First-principles data

| Compound | Symmetry | System | Method | Result | measured |
|---|---|---|---|---|---|
| Ti₃GeC₂ MAX phase | - | - | LAK | rigidity modulus μ of the isotropic aggregate 138 GPa; Young's modulus (isotropic average) 331 GPa; Poisson's ratio of a randomly oriented polycrystal 0.201; elastic tensor component C11 370 GPa; elastic tensor component C12 93.6 GPa; elastic tensor component C13 95.5 GPa | shear modulus 142 GPa (300 K, ultrasonic pulse echo), Young's modulus 340 GPa, Poisson's ratio 0.19 (300 K, ultrasonic pulse echo) |
| marcasite-type osmium diphosphide | - | - | PBE+D3 | lattice parameter a 5.093 Å; b 5.890 Å; lattice constant c 2.911 Å | a = 5.101, b = 5.902, c = 2.918 Å (on the paper's own axes) |
| Pb₃(B₃O₇)(NO₃) | Pnma, #62 | r2SCAN-optimized structure | HSE06 hybrid DFT | calculated band gap 4.5 eV | - |
| zinc blende mercury(II) telluride | - | - | BLYP | E_f 0.0 eV/atom | formation enthalpy -7.6 kcal/mol (298 K) |
| calcium tantalum oxynitride | Pmc2₁, #26 | - | r²SCAN+rVV10 | calculated direct band gap 1.99 eV | CaTaO2N (Pnma): optical gap 2.48 eV (powder, 298 K, approximate absorption onset, UV-Vis reflectance) |
| Ta | Im-3m | on the r2SCAN structure | RPA | compression modulus 200 GPa | bulk modulus 200 GPa |
| chalcopyrite zinc tin diarsenide | - | - | optB88-vdW | volume 26 A^3/atom | volume 25.04 Å³/atom (diffraction) |
| CaTi2O4-type magnesium chromite | - | - | LAK | compression modulus 198 GPa | bulk modulus 185.4 GPa (with its pressure derivative fixed at 4, by x-ray diffraction under pressure) |